{"formula": "NbRh3Ge2", "sg": "P4/mmm", "xc": "DFT (PBEsol)", "energy of formation [eV per atom]": -0.44}
{"formula": "RbBrF2", "sg": "R-3m", "xc": "DFT (PBEsol)", "energy of formation [eV per atom]": -1.83}
{"formula": "CrAl", "sg": "Cmcm", "xc": "RPA@PBEsol", "remark": "doubtful: it includes the strain energy of another functional's geometry", "energy of formation [eV per atom]": 0.07}
{"formula": "V5Cr", "sg": "P4/mmm", "xc": "PET-OMat-S (machine-learned potential)", "energy of formation [eV per atom]": -0.02}
{"formula": "Hf3CB2", "sg": "I4/mmm", "xc": "WC", "remark": "doubtful: it includes the strain energy of another functional's geometry", "energy of formation [eV per atom]": -0.60}
{"formula": "BaBiAsO6", "sg": "P312", "xc": "DFT (r2SCAN)", "energy of formation [eV per atom]": -1.68}
{"formula": "CaLuLiS3", "sg": "C2/m", "xc": "WC", "remark": "doubtful: it includes the strain energy of another functional's geometry", "energy of formation [eV per atom]": -2.07}
{"formula": "CaTiNi2", "sg": "P4/mmm", "xc": "DFT (r2SCAN)", "energy of formation [eV per atom]": -0.21}
{"formula": "Cd2SSe", "sg": "I-42d", "xc": "hybrid DFT (HSE06)", "remark": "doubtful: it includes the strain energy of another functional's geometry", "energy of formation [eV per atom]": -0.75}
{"formula": "W3Al2Si4", "sg": "C2", "xc": "DFT (PBEsol)", "energy of formation [eV per atom]": -0.36}
{"formula": "Mg2Zr2Hg", "sg": "I4/mmm", "xc": "DFT (PBEsol)", "energy of formation [eV per atom]": -0.10}
{"formula": "ZnSn3O4", "sg": "Pmm2", "xc": "r2SCAN+rVV10", "energy of formation [eV per atom]": -1.36}
{"formula": "Ta5Hg", "sg": "P4/mmm", "xc": "rev-vdW-DF2", "energy of formation [eV per atom]": 0.22}
{"formula": "auricupride (AuCu3)", "experiment": "formation enthalpy -29 kJ/mol, or -0.074 eV/atom (320 K)", "xc": "hybrid DFT (HSE06)", "energy of formation [eV per atom]": -0.07}
{"formula": "Zn3CdSSeTe2", "sg": "Cm", "xc": "PET-MAD-S 1.6 (machine-learned potential)", "energy of formation [eV per atom]": -0.71}
{"formula": "CrMo2Co6Zn3", "sg": "Cmmm", "xc": "vdW-DF", "remark": "doubtful: it includes the strain energy of another functional's geometry", "energy of formation [eV per atom]": 0.02}
{"formula": "Sc6AlSnC2", "sg": "Fm-3m", "xc": "DFT (r2SCAN)", "energy of formation [eV per atom]": -0.85}
{"formula": "Al2ZrN2", "sg": "R-3m", "xc": "PET-OMAD-S (machine-learned potential)", "remark": "doubtful: it includes the strain energy of another functional's geometry", "energy of formation [eV per atom]": -1.15}
{"formula": "Zr2RhAu", "sg": "P4/mmm", "xc": "MS-PBEl", "energy of formation [eV per atom]": -0.64}
{"formula": "SnGe2Si5", "sg": "P3m1", "xc": "SCAN", "remark": "doubtful: it includes the strain energy of another functional's geometry", "energy of formation [eV per atom]": 0.10}
{"formula": "Sn2CdS2Se", "sg": "P3m1", "xc": "rev-vdW-DF2", "energy of formation [eV per atom]": -0.55}
{"formula": "Ti2Pt2Au2InAl", "sg": "P-4m2", "xc": "MACE-MPA-0 (machine-learned potential)", "energy of formation [eV per atom]": -0.60}
{"formula": "WNbS2Se2", "sg": "P-6m2", "xc": "SevenNet-l3i5 (machine-learned potential)", "remark": "doubtful: it includes the strain energy of another functional's geometry", "energy of formation [eV per atom]": -0.77}
{"formula": "ScCu2Au2Sn", "sg": "Imm2", "xc": "DFT (LDA)", "energy of formation [eV per atom]": -0.32}